DFT-PBEsol run on PdAu2InSb (P3m1) (remark: without LO-TO splitting) finished: highest Γ-point phonon frequency = 152 cm-1
DFT (r2SCAN) run on Mg2Hg2ZnS5 (R3m), -1.5% biaxial strain in the (11-20) plane (remark: without LO-TO splitting) finished: highest Γ-point phonon frequency = 401 cm-1
DFT (LDA) run on hexagonal Sc₂SbSe (P6̄m2) (remark: without LO-TO splitting) finished: highest Γ-point phonon frequency = 277 cm-1
optPBE-vdW run on CoPt2Cu (P4/mmm) (remark: without LO-TO splitting) finished: highest Γ-point phonon frequency = 238 cm-1
DFT-PBEsol run on macedonite (PbTiO₃) (remark: doubtful: it relaxed to a cell whose proportions differ from the given one's by over 8%; without LO-TO splitting) finished: highest Γ-point phonon frequency = 678 cm-1; vs expt.: highest zone-centre phonon 794 cm⁻¹ (tetragonal, single crystal, A1(LO3) mode, Raman)
DFT-PBEsol run on hexagonal ScZrPd₄Ga₂ (P6̄m2) (remark: without LO-TO splitting) finished: highest Γ-point phonon frequency = 219 cm-1
DFT (r2SCAN) run on rhombohedral RbTlPb₂Cl₆ (R3) (remark: without LO-TO splitting) finished: highest Γ-point phonon frequency = 240 cm-1
PET-OMat-S+D3(BJ) (machine-learned potential) run on tetragonal CGe₂Si₅ (I4̄2m), +0.75% shear strain between [110] and [001] (remark: without LO-TO splitting) finished: highest Γ-point phonon frequency = 674 cm-1
DFT-PBEsol run on VCr3B2 (Fmm2), +1.6% uniaxial strain along [001] (remark: without LO-TO splitting) finished: highest Γ-point phonon frequency = 684 cm-1
SevenNet-l3i5 (machine-learned potential) run on tetragonal CeSnO₄ (P4/mmm), -3% biaxial strain in the (001) plane (remark: without LO-TO splitting) finished: highest Γ-point phonon frequency = 596 cm-1
DFT (r2SCAN) run on rhombohedral HfGe₃Si₂N₈ (R3m) (remark: without LO-TO splitting) finished: highest Γ-point phonon frequency = 1005 cm-1
DFT-PBEsol run on orthorhombic Mg₂OS (Pmmn), at 6 GPa (remark: without LO-TO splitting) finished: highest Γ-point phonon frequency = 649 cm-1
hybrid DFT (HSE06) run on trigonal Zn₂STe (P3m1) (remark: without LO-TO splitting) finished: highest Γ-point phonon frequency = 325 cm-1
hybrid DFT (HSE06) run on orthorhombic TiNbRu₃Ag (Amm2) (remark: without LO-TO splitting) finished: highest Γ-point phonon frequency = 276 cm-1
DFT-PBEsol run on Sc3In3ZrSe8 (R-3m) (remark: without LO-TO splitting) finished: highest Γ-point phonon frequency = 272 cm-1
DFT-PBEsol run on orthorhombic AgAuSn₈ (C222) (remark: without LO-TO splitting) finished: highest Γ-point phonon frequency = 148 cm-1
DFT-PBEsol run on rhombohedral In₃AlP₄ (R3m) (remark: without LO-TO splitting) finished: highest Γ-point phonon frequency = 429 cm-1
DFT (LDA) run on trigonal AsSeCl (P3m1), +3% biaxial strain in the (0001) plane (remark: without LO-TO splitting) finished: highest Γ-point phonon frequency = 262 cm-1
r2SCAN+D3(BJ) run on monoclinic Mo₂WSe₆ (Cm), at 1 GPa (remark: without LO-TO splitting) finished: highest Γ-point phonon frequency = 348 cm-1
DFT-PBEsol run on ZrGe (Cmcm), -3% biaxial strain in the (001) plane (remark: without LO-TO splitting) finished: highest Γ-point phonon frequency = 273 cm-1
GAM run on orthorhombic BaO₂ (Cmcm), -3.6% uniaxial strain along [010], other dimensions held (remark: doubtful: it relaxed to a cell whose proportions differ from the given one's by over 8%; without LO-TO splitting) finished: highest Γ-point phonon frequency = 852 cm-1; vs expt.: unstrained BaO2 (I4/mmm): highest zone-centre phonon 843 cm⁻¹ (powder, Raman)
MACE-MPA-0 (machine-learned potential) run on thortveitite-type In2Ge2O7 (C2/m), +1.2% shear strain between [100] and [010] (remark: without LO-TO splitting) finished: highest Γ-point phonon frequency = 914 cm-1
CHGNet 0.3.0+D3(BJ) (machine-learned potential) run on orthorhombic CuGeO3 (Pmma), -1.5% uniaxial strain along [010], other dimensions held (remark: not the ground state; without LO-TO splitting) finished: highest Γ-point phonon frequency = 701 cm-1; vs expt.: unstrained CuGeO3 (orthorhombic, Pmma): highest zone-centre phonon 880 cm⁻¹ (powder, 300 K, FT-Raman spectroscopy)
DFT-PBEsol run on Rb3CdH5 (I4/mcm) (remark: without LO-TO splitting) finished: highest Γ-point phonon frequency = 1435 cm-1
hybrid DFT (HSE06) run on cubic AgLaYAl (F4̄3m) (remark: without LO-TO splitting) finished: highest Γ-point phonon frequency = 209 cm-1
PET-OMat-S (machine-learned potential) run on orthorhombic HfGeO₄ (Pmn2₁) (remark: without LO-TO splitting) finished: highest Γ-point phonon frequency = 781 cm-1
DFT (LDA) run on rhombohedral Cd₄SnTe₅ (R3̄m) (remark: without LO-TO splitting) finished: highest Γ-point phonon frequency = 148 cm-1
PET-OMat-S (machine-learned potential) run on trigonal PbCdSSe (P3m1) (remark: without LO-TO splitting) finished: highest Γ-point phonon frequency = 272 cm-1
MACE-MPA-0 (machine-learned potential) run on orthorhombic CoNiB₂ (Amm2) (remark: without LO-TO splitting) finished: highest Γ-point phonon frequency = 692 cm-1
DFT-PBEsol run on orthorhombic Cu₂CdSiSe₄ (Pmn2₁), +1% uniaxial strain along [100] (remark: without LO-TO splitting) finished: highest Γ-point phonon frequency = 404 cm-1
MACE-MPA-0 (machine-learned potential) run on monoclinic Cd₃AsClI₂ (Pm) (remark: without LO-TO splitting) finished: highest Γ-point phonon frequency = 229 cm-1
DFT (r2SCAN) run on hexagonal Zr₅Zn (P6̄2m), +0.75% shear strain between [1-100] and [11-20] (remark: without LO-TO splitting) finished: highest Γ-point phonon frequency = 198 cm-1